First-principles data

monoclinic SnC$_{2}$Si$_{5}$ [#8] by MACE-MPA-0 (machine-learned potential) -> shear modulus (Hill average) 50.20 GPa, Young's modulus (Hill average) 128.7 GPa, highest zone-centre vibration of the computed cell 680.5 cm⁻¹, Poisson's ratio (Hill average) 0.282, longitudinal speed of sound in a polycrystal 6.638 km/s, transverse speed of sound in a polycrystal 3.659 km/s
orthorhombic CoFeB$_{2}$ [#31] by PET-OMat-S (machine-learned potential) -> shear modulus (Hill average) 139.4 GPa, Young's modulus (Hill average) 357.9 GPa
tetragonal MoTiC [#119] by SevenNet-0 (machine-learned potential) -> shear modulus (Hill average) 97.26 GPa, Young's modulus (Hill average) 250.8 GPa, elastic constant C11 455.2 GPa, elastic constant C12 102.2 GPa, elastic constant C13 108.0 GPa, elastic constant C33 280.2 GPa
monoclinic NbTaAl$_{2}$O$_{8}$ [#8] by MACE-MPA-0+D3(BJ) (machine-learned potential) -> shear modulus (Hill average) 73.60 GPa, Young's modulus (Hill average) 193.3 GPa, Poisson's ratio (Hill average) 0.314, longitudinal speed of sound in a polycrystal 7.197 km/s, transverse speed of sound in a polycrystal 3.751 km/s, elastic Debye temperature 544.9 K
H4Li4O10SSe [P1] by MACE-MPA-0 (machine-learned potential) -> shear modulus (Hill average) 17.77 GPa, Young's modulus (Hill average) 45.01 GPa, highest zone-centre vibration of the computed cell 3538 cm⁻¹, energy of mixing from Li2H2SeO5 and Li2H2SO5 in the P21 structure 0.552 meV/atom, Poisson's ratio (Hill average) 0.267, longitudinal speed of sound in a polycrystal 5.066 km/s
tetragonal CoRuSi$_{2}$ [#123] by PET-OMat-S (machine-learned potential) -> shear modulus (Hill average) 91.93 GPa, Young's modulus (Hill average) 242.4 GPa, elastic constant C11 349.5 GPa, elastic constant C12 171.3 GPa, elastic constant C13 147.3 GPa, elastic constant C33 374.2 GPa
Si4GeC3 [P-43m] by GGA-PBEsol -> shear modulus (Hill average) 106.4 GPa, Young's modulus (Hill average) 262.0 GPa, energy of mixing from SiGe and SiC in the F-43m structure 389.7 meV/atom, Poisson's ratio (Hill average) 0.231, Vickers hardness (empirical estimate) 16.07 GPa, longitudinal speed of sound in a polycrystal 9.143 km/s
rhombohedral BiNaSeTe [#160] by SevenNet-0 (machine-learned potential) -> shear modulus (Hill average) 12.69 GPa, Young's modulus (Hill average) 33.27 GPa, elastic constant C11 51.44 GPa, elastic constant C12 21.95 GPa, elastic constant C13 20.18 GPa, elastic constant C33 39.63 GPa
rhombohedral Al$_{2}$CTe [#160] by GGA-PBEsol -> shear modulus (Hill average) 32.52 GPa, Young's modulus (Hill average) 83.83 GPa, elastic constant C11 134.2 GPa, elastic constant C12 34.57 GPa, elastic constant C13 34.99 GPa, elastic constant C33 118.9 GPa
Sc2O3 [R-3c] by GGA-PBEsol -> shear modulus (Hill average) 84.85 GPa, Young's modulus (Hill average) 221.0 GPa, elastic constant C11 326.3 GPa, elastic constant C12 161.0 GPa, elastic constant C13 118.7 GPa, elastic constant C33 254.4 GPa; vs experiment: Sc2O3 (Ia-3): shear modulus 90.52 GPa (sonic resonance), Young's modulus 241.24 GPa (ceramic, transparent, low porosity)
trigonal GeSSe [#156] by PBE+D3(BJ) -> shear modulus (Hill average) 23.86 GPa, Young's modulus (Hill average) 59.82 GPa, elastic constant C11 134.1 GPa, elastic constant C12 42.66 GPa, elastic constant C13 15.34 GPa, elastic constant C33 35.06 GPa
cubic barium titanium oxide [#221] by GGA-PBE -> shear modulus (Hill average) 105.7 GPa, Young's modulus (Hill average) 260.4 GPa, elastic constant C11 280.4 GPa, elastic constant C12 103.1 GPa, elastic constant C44 118.8 GPa, Poisson's ratio (Hill average) 0.232; vs experiment: Young's modulus 120 GPa (cubic, ceramic, above Tc), C11 214 GPa (cubic), C12 140 GPa (cubic), C44 119 GPa (cubic); BaTiO3 (P4mm): shear modulus 38 GPa (ceramic, 298 K, about 99% dense, ultrasonic); BaTiO3 (tetragonal, P4mm): Poisson's ratio 0.332 (polycrystal, 293 K)